Calculated properties

Ta3NbN4O4 (Cm) by PBEsol -> cell volume per atom 13.4 Å³ per atom
Ga₂AsBr (Pmn2₁) by rev-vdW-DF2 -> cell volume per atom 29.3 Å³ per atom
Na10In2Se7S (Pm) by PBEsol -> cell volume per atom 25.5 Å³ per atom
antifluorite potassium hexachloroplatinate by LDA -> cell volume per atom 23.0 Å³ per atom; vs observed: volume 25.18 Å³/atom (98 K, diffraction)
Zr-Al-Ru compound Zr₂AlRu₃ (P-3m1) by MACE-MPA-0 (machine-learned potential) -> cell volume per atom 16.2 Å³ per atom
Na3SbSe2S2 (Fmm2) by PBE -> cell volume per atom 25.9 Å³ per atom
Fe2PdPt5 (Fmmm) by SevenNet-l3i5 (machine-learned potential) -> cell volume per atom 14.8 Å³ per atom
ordered Ge₀.₂₅Si₀.₇₅ (R3m) by PBEsol -> cell volume per atom 20.8 Å³ per atom